Simulation summary

r2SCAN+SOC predicts that BaPt4B4(001) surface (space group No. 87) (7.0 Å film) has a computed band gap of 0.00 eV.
r2SCAN meta-GGA gives a (001) film of LaPd4Sn6 (about 10 Å thick (on the ordered crystal's own axes), with In for the outermost Sn) a computed band gap of 0.00 eV.
r2SCAN meta-GGA gives BaRh2In (space group No. 166) a computed band gap of 0.00 eV.
DFT (PBEsol) gives PbSnTe2 (space group No. 12) a computed band gap of 0.20 eV.
HISS predicts that CdC4N2H4Cl2(100) surface (space group No. 12) (11.5 Å film) has a computed band gap of 4.28 eV.
Experimentally, BaCrO4 (Pnma) has a band gap of 2.63 eV (powder, UV-visible diffuse reflectance). r2SCAN meta-GGA predicts that BaCrO4 (space group Pnma) has a computed band gap of 3.23 eV.
As measured, W0.5Mo0.5S2 (alloy, P63/mmc) has a band gap of 1.4 eV (photoluminescence at ambient conditions). HSE06+D3 predicts that ordered W0.5Mo0.5S2 (space group No. 8) has a computed band gap of 1.61 eV.
Measurements on bulk YInO3 (P63cm) find a band gap of 3.8 eV (powder, diffuse reflectance edge). HSE06 hybrid DFT predicts that the (001) surface of YInO3 (space group Pnma) (8.2 Å film) has a computed band gap of 3.44 eV.
HSE06 hybrid DFT gives SrCu3(11-20) surface (space group No. 166) (4.2 Å film) a computed band gap of 0.00 eV.
r2SCAN meta-GGA gives In8Ga4Sb5P7 (space group No. 5) a computed band gap of 0.31 eV.
DFT-LDA gives a (0001) film of Co3Pd (about 8 Å thick, with W for the outermost Pd) a computed band gap of 0.00 eV.
DFT-LDA predicts that In3P2As(100) surface (space group No. 31) (8.4 Å film) has a computed band gap of 1.11 eV.
r2SCAN+D3(BJ)-ATM predicts that La2ScTe2S2 (space group No. 139) has a computed band gap of 0.00 eV.
HISS gives CoNi2Al2(001) surface (space group No. 139) (21.5 Å film) a computed band gap of 0.00 eV.
HSE06 hybrid DFT gives Y3Pt2AuZn3(10-10) surface (space group No. 189) (6.3 Å film) a computed band gap of 0.00 eV.
B1WC gives ordered Rb1.5K0.5ZnSn (space group No. 6) a computed band gap of 1.00 eV.
HSE06 hybrid DFT predicts that Nb2CSb(11-20) surface (space group No. 166) (9.8 Å film) has a computed band gap of 0.00 eV.
HSE06 hybrid DFT predicts that La2Cu4GeP3 (space group P-4m2) has a computed band gap of 0.00 eV.
vdW-DF-C09 gives ordered Pb2CdTe1.5Se1.5 (space group No. 5) (remark: doubtful: the gap is so narrow that the bands may be crossed or inverted) a computed band gap of 0.12 eV.
PBEsol+D3 predicts that Rb2InBr5 (space group P4/mmm) has a computed band gap of 1.38 eV.
HSE12 predicts that a freestanding sheet of ZrVS2Se2 (space group No. 10) (1 layer) has a computed band gap of 0.00 eV.
HSE06 hybrid DFT gives K2BeO2(010) surface (space group No. 14) (8.6 Å film) a computed band gap of 3.02 eV.
evGW0@r2SCAN predicts that ordered Ba0.5Ca0.5TiO3 (space group No. 25) has a computed band gap of 4.43 eV.
r2SCAN+rVV10 predicts that Pb4O2SBr2(010) surface (space group No. 12) (4.1 Å film) has a computed band gap of 2.56 eV.